Computed values

revPBE run on Mo1 Re1 S8 W2, 2D sheet finished: calculated electronic band gap = 0.00 eV
HSE06@PBE run on (100)-oriented orthorhombic Al1 As3 Ga2 surface [Imm2], 10.0 Å film finished: calculated electronic band gap = 1.40 eV
r²SCAN0 run on γ-Si3N4 [Fd-3m] finished: calculated electronic band gap = 5.87 eV; vs measured: band gap 5.05 eV (γ, spinel)
GGA-PBEsol run on (11-20)-oriented hexagonal Y2O2S surface [P-3m1], 7.5 Å film finished: calculated electronic band gap = 2.56 eV; vs measured: bulk Y2O2S (P-3m1): band gap 4.8 eV
vdW-DF-C09 run on rhombohedral As1 Li6 Sb1 [R-3m] finished: calculated electronic band gap = 0.87 eV
GGA-PBEsol run on Sn5Ge11 [Pm] finished: calculated electronic band gap = 0.00 eV
HSEsol run on MoSeTe [P63mc], sheet, 1 layer finished: calculated electronic band gap = 1.86 eV
r²SCAN run on Li2CaSiO4 [I-42m], (100) surface, 7.6 Å film finished: calculated electronic band gap = 4.20 eV
WC run on HfZr2N3 [I4/mmm], (001) surface, 20.6 Å film finished: calculated electronic band gap = 0.00 eV
GGA-PBE run on (110)-oriented B3 AlSb surface, 6.6 Å film (remark: doubtful: the gap is so narrow that the bands may be crossed or inverted) finished: calculated electronic band gap = 0.04 eV; vs measured: bulk AlSb (zincblende, F-43m): band gap 1.58 eV (300 K)
optB88-vdW run on tetragonal Te4 Ti5 [I4/m] finished: calculated electronic band gap = 0.00 eV
HSE06@PBE run on monoclinic Mo1 O6 W1 [Pm] finished: calculated electronic band gap = 3.05 eV
r²SCAN+rVV10 run on Zr2HfTiO8 [P1] finished: calculated electronic band gap = 3.56 eV
GGA-PBEsol run on chalcopyrite CdSiAs2 finished: calculated electronic band gap = 0.60 eV; vs measured: band gap 1.6 eV (chalcopyrite, 298 K)
PBE0 run on Sn2S3Se [C2/m] finished: calculated electronic band gap = 2.25 eV
DFT-LDA run on hexagonal Ni1 Si1 Ti1 [P-62m] finished: calculated electronic band gap = 0.00 eV